{"compound": "cubic HfMnIrGe", "space_group": "F-43m, No. 216", "method": "vdW-DF3-opt1", "V/N [Å³ per atom]": 14.5}
{"compound": "Ag3TeF8", "space_group": "C222", "method": "DFT-PBEsol", "V/N [Å³ per atom]": 18.1}
{"compound": "hexagonal YHCl2", "space_group": "P63/mmc, No. 194", "system": "+0.5% axial strain in the [1-100] direction", "method": "r2SCAN+D3(BJ)", "V/N [Å³ per atom]": 19.6}
{"compound": "trigonal IrCo2", "space_group": "P-3m1, No. 164", "system": "+0.8% (0001) biaxial strain", "method": "DFT-PBEsol", "V/N [Å³ per atom]": 12.1}
{"compound": "CuTiNS", "space_group": "R-3m", "system": "at 16 GPa", "method": "PET-OMat-S (machine-learned potential)", "V/N [Å³ per atom]": 11.8}
{"compound": "tetragonal Ag12Sn2BiSb", "space_group": "I4/mmm, No. 139", "method": "DFT-r2SCAN", "V/N [Å³ per atom]": 19.3}
{"compound": "CdZnGeSe4", "space_group": "I-4", "method": "DFT (LDA)", "V/N [Å³ per atom]": 23.9}
{"compound": "La2Al2Pb3Ge", "space_group": "P3m1", "system": "-0.8% uniaxial strain along [11-20]", "method": "DFT-PBEsol", "V/N [Å³ per atom]": 27.5}
{"compound": "rhombohedral MgSc2HfO6", "space_group": "R3, No. 146", "method": "AM05", "V/N [Å³ per atom]": 11.6}
{"compound": "cubic MgZrIrAl", "space_group": "F-43m, No. 216", "method": "MACE-MPA-0 (machine-learned potential)", "V/N [Å³ per atom]": 16.9}
{"compound": "rhombohedral In5Ga2PSb6", "space_group": "R3m, No. 160", "method": "PET-OMat-S (machine-learned potential)", "V/N [Å³ per atom]": 33.2}
{"compound": "HfWTi2Si4", "space_group": "Pmm2", "system": "at 3 GPa", "method": "DFT-PBEsol", "V/N [Å³ per atom]": 14.9}
{"compound": "monoclinic Cd4ZnHgSe5Te", "space_group": "Cm, No. 8", "system": "-3% axial strain in the [001] direction", "method": "DFT-r2SCAN", "V/N [Å³ per atom]": 28.7}
{"compound": "orthorhombic Pt3MoSe6Te2", "space_group": "Pmm2, No. 25", "method": "rev-vdW-DF2", "V/N [Å³ per atom]": 21.9}
{"compound": "hexagonal CaZnGe", "space_group": "P63/mmc, No. 194", "method": "DFT-r2SCAN", "V/N [Å³ per atom]": 21.6}
{"compound": "CB4Cl6O", "space_group": "R3m", "system": "at 0.5 GPa", "method": "MACE-MPA-0+D3(BJ) (machine-learned potential)", "remark": "doubtful: it relaxed to a cell whose proportions differ from the given one's by over 8%", "V/N [Å³ per atom]": 21.0, "observed": "CB4Cl6O (R3m) at ambient pressure: volume = 22.69 Å³/atom (292 K, diffraction)"}
{"compound": "orthorhombic La3Pd4Hg4", "space_group": "Immm, No. 71", "method": "DFT-r2SCAN", "V/N [Å³ per atom]": 23.3}
{"compound": "monoclinic sodium bisulfide (NaHS)", "space_group": "P21/m, No. 11", "method": "DFT (LDA)", "V/N [Å³ per atom]": 15.5}
{"compound": "orthorhombic Mo2NiCuAl4", "space_group": "Amm2, No. 38", "method": "DFT-HSE06", "V/N [Å³ per atom]": 13.7}
{"compound": "tetragonal CdHg4Se2Te3", "space_group": "I-4m2, No. 119", "method": "DFT (LDA)", "V/N [Å³ per atom]": 30.5}
{"compound": "tetragonal CsNa2SbSe4", "space_group": "I-42m, No. 121", "method": "DFT-HSE06", "V/N [Å³ per atom]": 34.4}
{"compound": "tetragonal Fe13CoIr2", "space_group": "P4/mmm, No. 123", "method": "DFT-HSE06", "V/N [Å³ per atom]": 12.7}
{"compound": "orthorhombic NbPdSi", "space_group": "Pnma, No. 62", "system": "-1% (001) biaxial strain", "method": "DFT-PBEsol", "V/N [Å³ per atom]": 14.7}
{"compound": "rhombohedral elemental selenium", "space_group": "R-3, No. 148", "system": "at 3 GPa", "method": "PET-OMat-S+D3(BJ) (machine-learned potential)", "V/N [Å³ per atom]": 23.1, "observed": "Se (R-3) at ambient pressure: volume = 27.51 Å³/atom (diffraction)"}